Computed values

Ni2CuSn (Amm2), at a pressure of 3 GPa
functional: CHGNet 0.3.0 (machine-learned potential)
volume: 13.0 Å³/atom
lab value: Ni2CuSn (Fm-3m) at ambient pressure: volume 13.05 Å³/atom (diffraction)

Pb2C (Imma)
functional: PET-MAD-S 1.6 (machine-learned potential)
volume: 24.8 Å³/atom

CoAl (Pmm2), -0.75% uniaxial strain along [001]
functional: PBE
volume: 12.2 Å³/atom

aluminum phosphide (AlP) (R-3m)
functional: PBE+D3(BJ)
volume: 20.8 Å³/atom

SrRuO3 (I4/mcm), -0.5% biaxial strain in the (001) plane
functional: MACE-MPA-0 (machine-learned potential)
volume: 12.5 Å³/atom
lab value: unstrained SrRuO3 (Pnma): volume 12.08 Å³/atom (diffraction)

wurtzite indium arsenide
functional: revPBE
volume: 30.1 Å³/atom
lab value: InAs (F-43m): volume 27.79 Å³/atom (diffraction)

ordered TiGa0.5Al0.5 (Cmmm), under biaxial strain of -1.5% in the (100) plane
functional: PBE
volume: 15.7 Å³/atom

CdZnAsI (R3m)
functional: PBE+D3(BJ)
volume: 30.5 Å³/atom